{"formula": "Al2Ga2NP3", "sg": "Pm", "xc": "GGA-PBE", "calculated band gap [eV]": 0.00}
{"formula": "Mg2SSe", "sg": "P3m1", "xc": "PBE0@PBE", "calculated band gap [eV]": 4.27}
{"formula": "TiYRbO4", "sg": "I4mm", "xc": "MACE-MPA-0 (machine-learned potential)", "mean atomic volume [Å³ per atom]": 16.2}
{"formula": "Hf3BaO6", "sg": "P4/mmm", "xc": "r²SCAN", "N(E) within ~0.2 eV of EF [states/eV per atom]": 0.478}
{"formula": "GeSi5N8", "sg": "I-4", "case": "+1% biaxial strain in the (110) plane", "xc": "SevenNet-l3i5+D3(BJ) (machine-learned potential)", "mean atomic volume [Å³ per atom]": 10.0}
{"formula": "MoW", "sg": "P2/m", "case": "+1% biaxial strain in the (001) plane", "xc": "LDA", "N(E) within ~0.2 eV of EF [states/eV per atom]": 0.535}
{"formula": "Co3Pd5Ni2", "sg": "P3m1", "case": "+3% uniaxial strain along [11-20]", "xc": "GGA-PBE", "average lateral strain [%]": -1.001}
{"formula": "lisitsynite (KBSi2O6)", "case": "-1.5% uniaxial strain along [001]", "xc": "r²SCAN", "a-axis length [Å]": 4.719, "unit cell dimension b [Å]": 9.985, "unit-cell parameter c [Å]": 10.29, "D_calc [g/cm3]": 2.769, "mean nearest-neighbour (NN) spacing [Å]": 1.646, "shortest center-to-vertex distance in the K coordination polyhedron [Å]": 2.666, "expt.": "KBSi2O6 (P212121): a = 4.704, b = 9.963, c = 10.435 Å (diffraction, on the paper's own axes)"}